Simulation summary

| crystal | symmetry | case | experiment | theory | remark | result |
|---|---|---|---|---|---|---|
| Cs2PdH6 | Fm-3m | - | - | DFT-r2SCAN | - | energy of formation -0.29 eV/atom |
| nitrogen (N) | P6_3/mmc | - | N2 (Pa-3): highest zone-centre phonon = 2328 cm⁻¹ (Raman) | PET-OMAD-S+D3(BJ) (machine-learned potential) | doubtful: it relaxed to a cell whose proportions differ from the given one's by over 8%; without LO-TO splitting | top optical phonon 2392 cm-1 |
| ZrNbZn6 | P4/mmm | - | - | DFT-HSE06 | - | volume 16.0 Å³/atom |
| Ta3Pd2 | I4/mmm | -1% biaxial strain in the (001) plane | - | DFT-HSE06 | - | theoretical band gap 0.00 eV |
| LaNiCuGa | R3m | uniaxial [1-100] strain of +1.5% | - | DFT-r2SCAN | - | volume 19.0 Å³/atom |
| KBeSb | P6_3/mmc | - | - | TASK | - | hole mass (harmonic mean over directions) 0.281 m_e |
| 3R-tungsten disulfide | R3m | +1.5% isotropic strain within the (0001) plane | unstrained WS2 (3R, R3m): smallest direct gap = 2.06 eV (77 K, A exciton transition energy, exciton binding not added) | HSE12s | - | theoretical smallest direct gap 1.989 eV |
| MgZn5O6 | P-3m1 | - | - | DFT (LDA) | - | mean electron mass 0.22 m_e |
| ZrRh2Li | P4/mmm | - | - | DFT-HSE06 | - | elastic Debye temperature 368.9 K |
| BiO2 | C2/c | -0.8% uniaxial strain along [100] | - | DFT-PBEsol | without LO-TO splitting | top optical phonon 639 cm-1 |
| In5N2P2As | R3m | - | - | TM | doubtful: it includes the strain energy of another functional's geometry | energy of formation 0.08 eV/atom |
| zinc-blende aluminum nitride | - | at 8 gigapascals | AlN (F-43m): smallest direct gap = 5.93 eV (film, spectroscopic ellipsometry) | GLLB-SC | - | theoretical smallest direct gap 6.697 eV |